formula; space group; case; theory; remark; result; measured
TiSnS3Se; P3m1; -; MS2; doubtful: the gap is so narrow that the bands may be inverted; hole mass (harmonic mean over directions) 0.207 m_e; -
ilmenite-type LiNbO3; R-3; -; vdW-DF-cx; -; volume 11.1 Å³ per atom; volume 11.26 Å³/atom (diffraction)
ScTaInC; P3m1; ordered P3m1 structure with 17% unlike-atom pairs; PET-MAD-S 1.6 (machine-learned potential); -; "shear modulus (Hill average) 65.97 GPa; Young's modulus (Hill average) 164.5 GPa; highest zone-centre vibration of the computed cell 602.4 cm⁻¹; energy relative to the P-6m2 order with 33% unlike pairs 12.48 meV/atom; Poisson's ratio (Hill average) 0.247; longitudinal speed of sound in a polycrystal 4.731 km/s"; -
Sc2YN3; I4/mmm; -; PET-MAD-S 1.6 (machine-learned potential); -; elastic constant C44 144.7 GPa; -
YLuSi2O7; C2; +1.6% axial strain along [001] at fixed cross-section; DFT-r2SCAN; -; "mean distance to the nearest neighbour 1.743 Å; shortest distance from Y to its first shell of neighbours 2.247 Å; longest distance from Y to its first shell of neighbours 2.357 Å"; -
AgAlOSe; Pmm2; -; PBE+D3(BJ); -; density of states within about 0.2 eV of the Fermi level 0.128 states/eV per atom; -
CdZn5S6; P3m1; at 0.5 GPa; DFT-r2SCAN; -; mean electron mass 0.20 electron masses; -
rock-salt InAs; Fm-3m; -; DFT-PBEsol; -; "density of states within about 0.2 eV of the Fermi level 0.564 states/eV per atom; mean Fermi velocity 8.608 10⁵ m/s"; -
In2TeSe; -; 2D form; DFT (LDA); doubtful; electron affinity 4.35 eV; -
Al4P3As; Amm2; -; DFT-HSE06; -; computed smallest direct gap 2.187 eV; -
Cu2GaAlO4; P-3m1; (0001)-plane biaxial strain: -3%, cell clamped out of plane; DFT-r2SCAN; doubtful; hole mass (harmonic mean over directions) 2.045 m_e; -
TaNb3C2N2; C2/m; (100) in-plane biaxial strain of +4.5%; SevenNet-0 (machine-learned potential); -; volume 11.6 Å³ per atom; -
SrI2; Fm-3m; -; GLLB-SC; -; mean electron mass 0.52 electron masses; -
W3CrO12; Pmmm; -; DFT-PBEsol; doubtful: it includes the strain energy of another functional's geometry; energy of formation -1.90 eV per atom; -
Li2TaNbO6; R3; -1.5% biaxial strain in the (11-20) plane; DFT-PBEsol; -; "lattice constant c 13.59 Å; density 6.189 g/cm³; mean distance to the nearest neighbour 1.922 Å; shortest distance from Nb to its first shell of neighbours 1.890 Å; longest distance from Nb to its first shell of neighbours 2.089 Å; strain normal to the (11-20) plane 0.950 %"; -
AlB2-type YB2; -; -; DFT-r2SCAN; -; "density 5.037 g/cm³; mean distance to the nearest neighbour 2.175 Å; lattice constant a 3.300 Å; lattice constant c 3.863 Å; mean distance from the Y site to its 12 nearest neighbours 2.713 Å"; density 5.07 g/cm³ (AlB2 type, calculated from lattice constants, X-ray density), a = 3.304, c = 3.846 Å (diffraction)